As measured, Ag2In2GeSe6 (Cc) has a = 12.692, b = 7.492, c = 12.644 Å (on the paper's own axes). We ran HSEsol on Ag₂In₂GeSe₆ (Cc, #9) and found that its lattice constant a is 12.717 Å, its lattice constant b is 7.501 Å, its lattice constant c is 12.651 Å and its cell angle β is 109.49 degrees.
As measured, Mg2Si (Fm-3m) has a = 6.353 Å (295 K, powder X-ray diffraction). When antifluorite dimagnesium silicide is calculated with vdW-DF3-opt2, the lattice constant a is 6.334 Å.
When BaBr2 (Pnma) is measured, a = 8.276, b = 4.956, c = 9.919 Å (diffraction, on the paper's own axes). We ran PBE+D3 on orthorhombic barium dibromide (Pnma, #62) and found that its lattice constant a is 8.218 Å, its lattice constant b is 4.954 Å and its lattice constant c is 9.913 Å.
As measured, ZnTe (F-43m) has a = 6.103 Å (cubic). When ZnTe (F-43m) is calculated with OFR2, the lattice constant a is 6.058 Å.
In the lab, NbSbO4 (Pna21) shows a = 5.557, b = 4.932, c = 11.795 Å (diffraction, on the paper's own axes). When NbSbO4 (Pna21) is calculated with HSE06+D3, the lattice constant a is 5.500 Å, the lattice constant b is 4.861 Å and the lattice constant c is 11.751 Å.
As measured, Ba2BiInS5 (Cmc21) has a = 4.253, b = 18.252, c = 12.685 Å (293 K, diffraction, on the paper's own axes). We ran BEEF-vdW on the barium bismuth indium sulfide Ba₂BiInS₅ (Cmc2₁, #36) and found that its lattice constant a is 4.221 Å, its lattice constant b is 18.732 Å and its lattice constant c is 13.014 Å.
Experiment gives Cs2TeBr6 (Fm-3m) a = 10.869 Å (powder, synchrotron X-ray diffraction). When vacancy-ordered double perovskite cesium hexabromotellurate(IV) (Fm-3m, #225) is calculated with HSE06, the lattice constant a is 11.302 Å.
As measured, CdIn2O4 (Fd-3m) has a = 9.115 Å (spinel). When spinel CdIn2O4 (Fd-3m) is calculated with HSEsol, the lattice constant a is 9.109 Å.
As measured, MoBr3 (Pmmn) has a = 6.077, b = 11.442, c = 6.605 Å (X-ray diffraction, on the paper's own axes). We ran vdW-DF-cx on molybdenum(III) bromide (Pmmn, #59) and found that its lattice constant a is 5.985 Å, its lattice constant b is 11.420 Å and its lattice constant c is 6.608 Å.
In the lab, FeCO3 (R-3c) shows a = 4.688, c = 15.375 Å (siderite). We ran PBEsol on siderite (FeCO3) (R-3c) and found that its lattice constant a is 4.663 Å and its lattice constant c is 14.964 Å.
We ran rev-vdW-DF2 on the Y-Ni-Al compound YNiAl₂ (Cmcm, #63) and found that its lattice constant a is 4.035 Å, its lattice constant b is 10.230 Å and its lattice constant c is 6.845 Å.
As measured, Ni3B (Pnma) has a = 5.227, b = 6.613, c = 4.39 Å (powder XRD, on the paper's own axes). When Ni3B (Pnma) is calculated with B3LYP, the lattice constant a is 5.119 Å, the lattice constant b is 6.724 Å and the lattice constant c is 4.427 Å.
In the lab, K2Te (Fm-3m) shows a = 8.15 Å (fluorite, X-ray diffraction). When K2Te (Fm-3m) is calculated with r²SCAN-L, the lattice constant a is 8.128 Å.
As measured, KHF2 (I4/mcm) has a = 5.67, c = 6.81 Å (tetragonal). We ran r²SCAN0 on α-potassium hydrogen fluoride and found that its lattice constant a is 5.592 Å and its lattice constant c is 6.704 Å.
When PdCrO2 (R-3m) is measured, a = 2.923, c = 18.093 Å (delafossite, 300 K, hexagonal setting, synchrotron X-ray powder diffraction). When the palladium chromium oxide PdCrO₂ (R-3m, #166) is calculated with optB86b-vdW, the lattice constant a is 2.889 Å and the lattice constant c is 18.330 Å.
As measured, Nd4InSbS9 (P43212) has a = 10.072, c = 27.829 Å (293 K, diffraction). We ran PBEsol on Nd₄InSbS₉ (P4₃2₁2, #96) and found that its lattice constant a is 10.031 Å and its lattice constant c is 27.704 Å.
Measurements on Gd4GaSbS9 (Aea2) find a = 13.573, b = 13.896, c = 14.098 Å (293 K, diffraction, on the paper's own axes). We ran revPBE+D3 on Gd₄GaSbS₉ (Aea2, #41) and found that its lattice constant a is 13.436 Å, its lattice constant b is 13.710 Å and its lattice constant c is 13.820 Å.
Measurements on LuB2 (P6/mmm) find a = 3.246, c = 3.704 Å (hexagonal). When AlB2-type lutetium diboride is calculated with HSEsol, the lattice constant a is 3.220 Å and the lattice constant c is 3.676 Å.
In the lab, OsP2 (Pnnm) shows a = 5.101, b = 5.902, c = 2.918 Å (on the paper's own axes). When marcasite-type osmium diphosphide is calculated with RPBE, the lattice constant a is 5.147 Å, the lattice constant b is 5.956 Å and the lattice constant c is 2.962 Å.
In the lab, VAl3 (I4/mmm) shows a = 3.78, c = 8.321 Å (D022). When D022 vanadium trialuminide is calculated with MS2, the lattice constant a is 3.745 Å and the lattice constant c is 8.259 Å.
Measurements on Co2SiO4 (Pnma) find a = 10.328, b = 6.019, c = 4.782 Å (diffraction, on the paper's own axes). We ran vdW-DF3-opt2 on α-dicobalt silicate and found that its lattice constant a is 10.018 Å, its lattice constant b is 5.894 Å and its lattice constant c is 4.844 Å.
In experiments on TlTiO(PO4) (Pna21), a = 12.906, b = 6.468, c = 10.519 Å (293 K, diffraction, on the paper's own axes). When KTP-type thallium titanyl phosphate is calculated with PBE, the lattice constant a is 13.121 Å, the lattice constant b is 6.576 Å and the lattice constant c is 10.695 Å.
Measurements on La3Se4 (I-43d) find a = 9.06 Å (diffraction). When Th3P4-type La₃Se₄ is calculated with r²SCANh, the lattice constant a is 9.093 Å.
In experiments on Ag5SbS4 (Cmc21), a = 7.873, b = 12.467, c = 8.583 Å (diffraction, on the paper's own axes). We ran OFR2 on stephanite (Ag₅SbS₄) and found that its lattice constant a is 7.730 Å, its lattice constant b is 12.225 Å and its lattice constant c is 8.695 Å.
Measurements on ZnIn2Te4 (I-4) find a = 6.122, c = 12.24 Å (defect chalcopyrite, 298 K). We ran HSEsol on defect chalcopyrite zinc indium telluride and found that its lattice constant a is 6.117 Å and its lattice constant c is 12.283 Å.
Experiment gives CuInS2 (I-42d) a = 5.51, c = 11.06 Å (experimental value quoted from Hahn et al.). We ran PBE on chalcopyrite CuInS2 (I-42d) and found that its lattice constant a is 5.577 Å and its lattice constant c is 11.236 Å.
As measured, Bi7O5F11 (C2) has a = 13.524, b = 5.529, c = 9.189 Å (293 K, powder X-ray diffraction, on the paper's own axes). We ran revTPSS on Bi7O5F11 (C2) and found that its lattice constant a is 13.517 Å, its lattice constant b is 5.574 Å, its lattice constant c is 9.193 Å and its cell angle β is 95.57 degrees.
In the lab, PrLuSe3 (Cmcm) shows a = 4.005, b = 12.996, c = 9.865 Å (193 K, diffraction, on the paper's own axes). When PrLuSe3 (Cmcm) is calculated with BEEF-vdW, the lattice constant a is 4.069 Å, the lattice constant b is 13.244 Å and the lattice constant c is 10.050 Å.
When Tl2SnS3 (C2/m) is calculated with vdW-DF-cx, the lattice constant a is 22.798 Å, the lattice constant b is 3.849 Å, the lattice constant c is 7.322 Å and the cell angle β is 94.21 degrees.
In experiments on Na2Se (Fm-3m), a = 6.809 Å (antifluorite). When antifluorite Na2Se (Fm-3m) is calculated with revTPSS, the lattice constant a is 6.840 Å.
We ran LAK on the potassium palladium selenide K₂PdSe₁₀ (Pbam, #55) and found that its lattice constant a is 8.622 Å, its lattice constant b is 17.003 Å and its lattice constant c is 11.195 Å.
Experiment gives CuMnO2 (C2/m) a = 5.592, b = 2.883, c = 5.892 Å (on the paper's own axes). We ran PBEsol on crednerite (CuMnO₂) and found that its lattice constant a is 5.517 Å, its lattice constant b is 2.842 Å, its lattice constant c is 5.864 Å and its cell angle β is 103.68 degrees.